DFT results

At the DFT (r2SCAN) level, Ga$_{2}$GeTe (R$\bar{3}$m, #166) shows a V/N of 22 Å^3/atom.

According to SOGGA, CsLaCdS$_{3}$ (Cmcm, #63) has a formation energy from the elements of -1.4 eV atom⁻¹.

At the HSE12s level, VMoNi4 (Pmmn) (2 + 2 superlattice) shows a density of states within about 0.4 eV of the Fermi energy of 0.517 states/eV per atom.

At the WC level, Nb3Ta2Mo2 (R-3m) shows a density of states within about 0.4 eV of the Fermi energy of 0.976 states/eV per atom.

At the DFT-PBEsol level, A15 Mo$_{3}$Ge shows a formation energy from the elements of -0.2 eV atom⁻¹. Experiment gives it a formation enthalpy of -21 kJ/mol.

At the MACE-MPA-0 (machine-learned potential) level, cubic Laves phase NbCo$_{2}$ shows a formation energy from the elements of -0.2 eV atom⁻¹. Experiment gives it a formation enthalpy of -13.7 kcal/mol (298 K).

According to DFT-PBEsol, U$_{2}$SOTe$_{2}$ (P2$_{1}$/m, #11) (m/n superlattice, m = 2, n = 2) has a mean O–neighbor distance (4 nearest neighbors) of 2.282 Å and a mean S–neighbor distance (4 nearest neighbors) of 2.696 Å.

According to r²SCAN+rVV10, Na$_{2}$GeO$_{3}$ (sodium germanate) (Cmc2$_{1}$, #36) has a CBM effective mass of 0.43 m_0.

According to HSEsol+SOC, BaMg2AuCd (I4mm) has a density of states within about 0.4 eV of the Fermi energy of 0.567 states/eV per atom.

At the HLE16 level, Mg2ZnCdSSe3 (Cm) (2 + 2 superlattice) shows a directionally averaged hole effective mass (harmonic mean) of 0.750 m_0.

At the r²SCAN+rVV10 level, a sheet of Mn2Ga2Se5 (remark: not the ground state) shows a formation energy from the elements of -0.8 eV atom⁻¹.

According to DFT-PBEsol, V2InC (P63/mmc) has a formation energy from the elements of -0.4 eV atom⁻¹.

At the DFT (r2SCAN) level, AlInSe$_{2}$ (P4/mmm, #123) (m/n superlattice, m = 1, n = 1) shows a density of states within about 0.4 eV of the Fermi energy of 0.410 states/eV per atom.

According to DFT (r2SCAN), zircon-type scandium vanadate (I4$_{1}$/amd, #141) has a computed electronic band gap of 3.0 eV. As measured, it has an optical gap of 3.49 eV (77 K, lowest band of the luminescence excitation spectrum).

At the DFT-PBEsol level, BaInSnH (P3m1, #156) shows a V/N of 25 Å^3/atom.

According to DFT (r2SCAN), CePt4 (I4/mmm) has a formation energy from the elements of -0.6 eV atom⁻¹.

At the DFT (r2SCAN) level, Y$_{2}$TaNbO$_{8}$ (I$\bar{4}$, #82) (m/n superlattice, m = 1, n = 1) (remark: doubtful) shows a directionally averaged hole effective mass (harmonic mean) of 2.095 m_0.

At the DFT (r2SCAN) level, Ba$_{2}$Mg$_{4}$Au$_{2}$ZnCd (P4mm, #99) (m/n superlattice, m = 1, n = 1) shows a formation energy from the elements of -0.4 eV atom⁻¹.

According to DFT (r2SCAN), V$_{2}$SiGeO$_{4}$ (R$\bar{3}$m, #166) (m/n superlattice, m = 2, n = 2) has a V/N of 11 Å^3/atom.

According to DFT-PBEsol, Ir2SnGe (Pbcm) (2 + 2 superlattice) has a formation energy from the elements of -0.3 eV atom⁻¹.

At the DFT-PBEsol level, NaTbSe$_{2}$ (R$\bar{3}$m, #166) shows a cell length a of 4.112 Å, a lattice parameter c of 20.63 Å, a ρ of 5.605 g/cm^3, a mean nearest-neighbour distance of 2.894 Å and a mean Tb–neighbor distance (6 nearest neighbors) of 2.855 Å. As measured, it has a = 4.142, c = 20.8 Å (α-NaFeO2 type, hexagonal axes).

According to MS2, PdNiIn$_{2}$Bi (P3m1, #156) has a density of states within about 0.4 eV of the Fermi energy of 0.489 states/eV per atom.

At the DFT-PBEsol level, FrKAg2Te2 (P-3m1) shows a formation energy from the elements of -0.6 eV atom⁻¹.

At the MACE-MPA-0 (machine-learned potential) level, Pb$_{2}$CdSnS$_{4}$ (P2/m, #10) shows a VRH shear modulus G of 20.40 GPa, an E$_{VRH}$ of 54.25 GPa, a maximum zone-centre vibrational frequency of the computational cell of 240.4 cm-1, a Voigt-Reuss-Hill Poisson ratio ν$_{VRH}$ of 0.330, a longitudinal wave speed c$_{L}$ in a polycrystal of 3.524 km/s and a transverse elastic wave velocity in the polycrystal of 1.776 km/s.

At the DFT-PBEsol level, B2 PdAl (Pm-3m) shows a Voigt-Reuss-Hill Poisson ratio ν$_{VRH}$ of 0.354, a longitudinal wave speed c$_{L}$ in a polycrystal of 5.578 km/s, a transverse elastic wave velocity in the polycrystal of 2.654 km/s and a Debye temperature from elastic constants of 368.0 K.

At the SOGGA level, Hf$_{2}$C (P$\bar{3}$m1, #164) shows a formation energy from the elements of -0.7 eV atom⁻¹.

According to DFT (r2SCAN), SrCaTi2O6 (P4/mmm) (1 + 1 superlattice) has a photon energy at which the absorption coefficient reaches 10 μm⁻¹ of 3.127 eV, a spectral reflectance at 589 nm of 18.69 %, a refractive index at a wavelength of 589 nm of 2.523, an extinction coefficient κ (λ = 589 nm) of 0.000 and a refractive index at a wavelength of 193 nm of 1.688.

According to hybrid DFT (HSE06), MgAsP (C222, #21) (m/n superlattice, m = 2, n = 2) has a mean P–neighbor distance (4 nearest neighbors) of 2.434 Å.

According to hybrid DFT (HSE06), Y$_{2}$Fe$_{2}$In (Cmmm, #65) has a formation energy from the elements of 0.3 eV atom⁻¹.

According to hybrid DFT (HSE06), Cu$_{6}$InSn (P4/mmm, #123) (m/n superlattice, m = 1, n = 1) has a V/N of 14 Å^3/atom.

At the DFT-PBEsol level, BaCaAg$_{4}$ (Pmmm, #47) (m/n superlattice, m = 1, n = 1) shows a formation energy from the elements of -0.2 eV atom⁻¹.

At the rSCAN level, tetragonal BMoO₄ (I4̄, No. 82) shows a magnetization M of 0.2 μB/atom.